We ran GGA-PBE on rock-salt lead telluride (Fm3̄m) (under biaxial strain of -1% in the (110) plane) and found that its atomic volume is 34.9 Å³/atom. In the lab, unstrained PbTe (Fm-3m) shows a volume of 33.36 Å³/atom (120 K, diffraction). We ran LDA (VWN) on Pb3Se2Te (P-3m1) (-0.75% biaxial strain in the (0001) plane) and found that its calculated electronic band gap is 0.19 eV. When Hf6MoGa2 (P-62m) is calculated with PET-OMat-S (machine-learned potential), the atomic volume is 20.3 Å³/atom. We ran r²SCAN on CuGe₃Te₄ (Cmmm) (at 2 gigapascals) and found that its average DOS within approximately ±0.2 eV of the Fermi level is 0.371 states/eV per atom.